When Ba3Pb5 (Cmcm) is calculated with PET-OMat-S (machine-learned potential), the V/N is 38 Å³/atom. Experimentally, it has a volume of 35.91 Å³/atom (diffraction).